Computed values

Crystal, Space group, System, Method, Remark, Result, observed
Ru7Rh2Ni, P3m1, -, DFT-PBEsol, without LO-TO splitting, maximum zone-center phonon frequency (no LO-TO splitting) 275 cm⁻¹, -
Mg2CuHg3O6, C2/m, -, PBEsol+SOC, -, net spin moment 0.1 μB per atom, -
L12 PtNi3, Pm-3m, +1% biaxial strain in the (111) plane, TM, -, net spin moment 0.6 μB per atom, "unstrained PtNi3 (Cu3Au type, Pm-3m): saturation moment per atom 0.415 μB (0 K, ordered state)"
trigonal Cu5Ni7, "P3m1, #156", -, PET-OMat-S (machine-learned potential), -, modulus of rigidity (Hill average) 69.88 GPa; Hill-averaged Young's modulus 185.6 GPa; elastic modulus C11 294.0 GPa; elastic modulus C12 143.3 GPa; elastic modulus C13 106.0 GPa; elastic modulus C33 322.3 GPa, -
orthorhombic CoPt3Ni2Si3, "Imm2, #44", +0.5% uniaxial strain along [001], r²SCAN+SOC, -, density of states within about 0.2 eV of the Fermi energy 0.638 states/eV per atom, -
cubic Ba6SnO8, "Fm-3m, #225", -, SevenNet-0 (machine-learned potential), -, formation enthalpy -2.4 eV/atom, -
Mn2Ir2Co2GaSi, P-4m2, +0.75% biaxial strain in the (001) plane, HISS, -, theoretical bandgap energy 0.0 eV, -
cubic TiPdPb, "F-43m, #216", -, DFT (r2SCAN), -, theoretical direct band gap 1.166 eV, -
SrLi2Se2, C2/c, -, DFT-PBEsol, -, volume 24 Å3/atom, -
orthorhombic La6GeBi2, "Amm2, #38", -, DFT-PBEsol, -, volume 31 Å3/atom, -
tetragonal Cd2GeO4, "I-42d, #122", -, hybrid DFT (HSE06), -, theoretical direct band gap 2.700 eV, -
rhombohedral LiBiO3, "R3c, #161", -, MACE-MPA-0 (machine-learned potential), without LO-TO splitting, maximum zone-center phonon frequency (no LO-TO splitting) 617 cm⁻¹, -
monoclinic C7H4Br2O, "P2_1/m, #11", +1.5% biaxial strain in the (010) plane, DD-RSH-CAM, -, theoretical bandgap energy 4.2 eV, -
hexagonal Au2Ga, "P6_3/mmc, #194", -, SevenNet-l3i5 (machine-learned potential), doubtful: it relaxed to a cell whose proportions differ from the given one's by over 8%, lowest optical phonon frequency at Γ (imaginary shown as negative) 33.31 cm⁻¹, -
ZnCu7, Fm-3m, -, OFR2, -, density of states within about 0.2 eV of the Fermi energy 0.310 states/eV per atom, -
monoclinic MoPO5, "C2/c, #15", at 2 GPa, DFT (r2SCAN), -, volume 12 Å3/atom, "MoPO5 (Cc) at ambient pressure: volume 12.23 Å³/atom (300 K, diffraction)"
A15 V3Pd, "Pm-3n, #223", +1% uniaxial strain along [111], PET-OMAD-S (machine-learned potential), -, E(ε) − E(0) 0.833 meV/atom; stress along the uniaxial loading direction (positive for tension) 1.988 GPa, -
hexagonal NbAu2, "P6/mmm, #191", -4.5% biaxial strain in the (11-20) plane, DFT (r2SCAN), -, a 4.548 angstrom; lattice parameter c 2.624 angstrom; D_calc 16.55 g/cm^3; average nearest-neighbour interatomic distance 2.624 angstrom; minimum first-shell distance around Au 2.624 angstrom; longest center-to-vertex distance in the Au coordination polyhedron 3.046 angstrom, "unstrained NbAu2 (P6/mmm): a = 4.61, c = 2.72 Å (diffraction)"
tetragonal TiPd2NiGe2, "P-4m2, #115", -, PET-OMat-S (machine-learned potential), -, formation enthalpy -0.4 eV/atom, -
trigonal W2MoS2Se2Te2, "P3m1, #156", "+3% biaxial strain in the (0001) plane, other dimensions held", r²SCAN+D3(BJ), -, theoretical bandgap energy 0.0 eV, -
trigonal PbMg7S6Se2, "P3m1, #156", -, r²SCANh, -, volume 25 Å3/atom, -
low-temperature orthorhombic La2CuO4, -, +3% biaxial strain in the (001) plane, MVS, -, density of states within about 0.4 eV of the Fermi energy 0.141 states/eV per atom, -
cubic SiH4, "I-43m, #217", at 1 GPa, DFT (LDA), -, theoretical direct band gap 5.594 eV, -
cubic Sr3PbO4, "Pm-3m, #221", -, r²SCAN+rVV10, -, effective mass of electrons 0.34 m_e, -
rhombohedral CaAsO3, "R-3, #148", -, DFT (r2SCAN), -, median of the energy distribution of optical transitions 6.756 eV, -
triclinic C12H12N2Te2, "P-1, #2", at 1 GPa, HSE06+D3, -, longest center-to-vertex distance in the C coordination polyhedron 1.490 angstrom; ΔV/V -7.995 %, -
tetragonal IrPdGe, "P4/nmm, #129", -1% biaxial strain in the (100) plane, DFT (r2SCAN), -, density of states within about 0.2 eV of the Fermi energy 0.636 states/eV per atom; E(ε) − E(0) 2.604 meV/atom; mean biaxial stress (tension positive) -2.514 GPa, -
monoclinic SnTaNbTe6, "Cm, #8", -, PET-OMAD-S (machine-learned potential), doubtful: it includes the strain energy of another functional's geometry, formation enthalpy -0.3 eV/atom, -
hexagonal Cs4Rb2SbP, "P-6m2, #187", on the lattice of Cs4K2SbP, r²SCAN0, -, theoretical bandgap energy 1.3 eV, -
monoclinic LiLu2NbO6, "P2_1/c, #14", -0.8% biaxial strain in the (010) plane, hybrid DFT (HSE06), -, volume 12 Å3/atom, -
triclinic Ni12AlAgCu2, "P-1, #2", -, DFT (r2SCAN), -, volume 11 Å3/atom, -
monoclinic Al2SeS, "P2/m, #10", -, hybrid DFT (HSE06), doubtful: it includes the strain energy of another functional's geometry, formation enthalpy -0.8 eV/atom, -